Calculated properties

## trigonal Zn2MgO3 (P3m1), on the lattice of CdZn2O3
HSE06 results
calculated lowest direct band-gap energy E_dir: 2.704 eV
experiment: Zn2MgO3 (alloy, P63mc): band gap = 3.99 eV (film, optical transmission)

## Sb2SiO5 (Imm2)
vdW-DF2 results
calculated lowest direct band-gap energy E_dir: 1.103 eV

## cubic InK3Cl6 (Fm-3m), at 1.5 GPa
HSE06@PBE results
calculated lowest direct band-gap energy E_dir: 5.341 eV

## trigonal AlBaSiH (P3m1)
HSE06 results
calculated lowest direct band-gap energy E_dir: 1.767 eV

## beta-Hg3K2Ge2S8
HSE06@PBE results
calculated lowest direct band-gap energy E_dir: 2.981 eV

## orthorhombic ZnGeN2 (Pna21)
rev-vdW-DF2 results
calculated lowest direct band-gap energy E_dir: 1.657 eV
experiment: band gap = 3.2 eV

## BaSrZr2O6 (P4/mmm), +2.4% biaxial strain in the (001) plane
PBEsol results
calculated lowest direct band-gap energy E_dir: 3.282 eV

## lithium niobate-type ZnGeO3
GW (G0W0@PBE) results
calculated lowest direct band-gap energy E_dir: 2.988 eV